Simulation summary

| Formula | Symmetry | Method | Bulk modulus B0 [GPa] | observed |
|---|---|---|---|---|
| CaIn5O8 | R-3m | DFT-r2SCAN | 144 | - |
| IrLa4 | I41/amd | DFT-PBEsol | 38 | - |
| IrSnSe | P21/c | r²SCAN+rVV10 | 137 | - |
| AlZn7Sm16Sb32 | I-42m | r²SCAN+rVV10 | 66 | - |
| Ta3C | R-3m | DFT-PBEsol | 245 | - |
| GaBiTeO6 | P-31c | DFT-r2SCAN | 151 | - |
| Nb2TmB6 | P6/mmm | DFT-r2SCAN | 252 | - |
| MgSc2O | P63/mmc | DFT-r2SCAN | 83 | - |
| CdBe4Pt5 | P4/mmm | DFT (LDA) | 229 | - |
| Ca4CN4 | Pnma | r²SCAN+rVV10 | 73 | - |
| Zr2SeS2 | C2/m | r²SCAN+rVV10 | 82 | - |
| β-MgSO4 | - | DFT-r2SCAN | 77 | MgSO4 (Cmcm): bulk modulus = 64.11 GPa (neutron powder diffraction to 6.4 GPa at room temperature) |
| Rb5As2Br2 | C2/m | r²SCAN+rVV10 | 12 | - |
| ScBiO4 | P2/c | r²SCAN+rVV10 | 153 | - |
| Sr5Ga6O14 | P21/c | r²SCAN+rVV10 | 100 | - |
| ZrPbO4 | I41/a | r²SCAN+rVV10 | 178 | - |
| Cu3SI | Pnma | r²SCAN+rVV10 | 61 | - |
| Fe2LaSi2 | I4/mmm | DFT-r2SCAN | 100 | - |
| Sr2CaF6 | Immm | r²SCAN+rVV10 | 82 | - |
| Cd2SrAs2 | P-3m1 | DFT-r2SCAN | 53 | - |
| LiHf4N5 | I4/m | DFT-r2SCAN | 245 | - |
| alpha″-Cd3As2 | P42/nmc | r²SCAN+rVV10 | 56 | Cd3As2 (tetragonal phase I, I41/acd): bulk modulus = 54 GPa (300 K, high-pressure powder XRD) |
| TiMnBa4O8 | Cmmm | r²SCAN+U | 112 | - |
| Y8C3O2 | C2/m | r²SCAN+rVV10 | 88 | - |
| GaZn2CuS4 | I-4 | DFT-r2SCAN | 82 | - |
| In2GeSe | I-42d | DFT-r2SCAN | 48 | - |
| MgFeP4O12 | C2/c | r²SCAN+U | 69 | - |
| MoUC2 | Pnma | DFT-PBEsol | 278 | - |
| monazite-type LaAsO4 | - | DFT-r2SCAN | 106 | - |
| Ti3ZrAs4 | P3m1 | DFT-r2SCAN | 126 | - |
| c-BN | - | r²SCAN+rVV10 | 395 | bulk modulus = 369 GPa (cubic) |
| Sr5Ge3 | I4/mcm | r²SCAN+rVV10 | 33 | - |